Task: estimate the DFT (PBEsol) result for B2 PdCu [Pm-3m].
Answer: volume per atom 13.0 Å^3/atom
In experiments on it, the volume is 13.34 Å³/atom (diffraction).

Task: estimate the DFT (PBEsol) result for Sr2Ge [P63/mmc].
Answer: volume per atom 31.0 Å^3/atom
Measurements on Sr2Ge (Pnma) find a volume of 33.67 Å³/atom (diffraction).